1. orthorhombic GeS [Pnma], sheet, 4 layers: rev-vdW-DF2 (remark: doubtful) directional harmonic mean hole mass ⟨1/m<sub>h</sub>*⟩⁻¹ 0.380 m0
2. KSn2AsBr2 [P-6m2], (11-20) surface, 6.3 Å film: DFT-HSE06 calculated bandgap energy 0.6 eV
3. TaC, (110)-oriented film, around 8 angstroms thick, outermost tantalum swapped out for niobium: DFT-PBEsol calculated bandgap energy 0.0 eV
4. 3R-MoS<sub>2</sub> [No. 160], 2D form, N = 3 layers: HSE06@PBE (remark: doubtful) EA 3.8 eV; vs measured: MoS2 (P63/mmc): electron affinity 4 eV
5. HfSeTe [No. 156]: PBE+D3(BJ) enthalpy of formation -1.1 eV atom⁻¹
6. Mg<sub>2</sub>SnGeO<sub>4</sub> [No. 6]: DFT-PBE (remark: doubtful: the cell and its end members may not have kept one structure) enthalpy of mixing ΔH<sub>mix</sub> from the P21/m end members MgSnO<sub>2</sub> and MgGeO<sub>2</sub> 14.87 meV/atom
7. β-GaSe [P63/mmc]: MACE-MPA-0+D3(BJ) (machine-learned potential) cell volume per atom 25 Å³/atom; vs measured: volume 24.24 Å³/atom (diffraction)
8. InGaSSe, neutral Se vacancy in a sheet, 36-atom cell, from the pure elements: DFT-PBEsol E<sub>f</sub> 2.8 eV
9. HfZrTi<sub>2</sub>O<sub>8</sub> [No. 82]: SevenNet-l3i5 (machine-learned potential) cell volume per atom 11 Å³/atom
10. (001) PdAu<sub>2</sub> surface [No. 139], 17.8 Å thick film: DFT-PBEsol N(E) within ~0.2 eV of E<sub>F</sub> 0.444 states/eV per atom
11. (110) B2 CoTi surface, 12.7 Å thick film: DFT-PBEsol (remark: doubtful: it includes the strain energy of another functional's geometry) γ<sub>surf</sub> 2.0 J/m2
12. KLiTi<sub>4</sub>O<sub>8</sub> [No. 216], neutral O self-interstitial (O<sub>i</sub>), 28-atom simulation cell, with respect to the elemental phases: vdW-DF-C09 (remark: doubtful: it includes the strain energy of another functional's geometry) E<sub>f</sub> -4.0 eV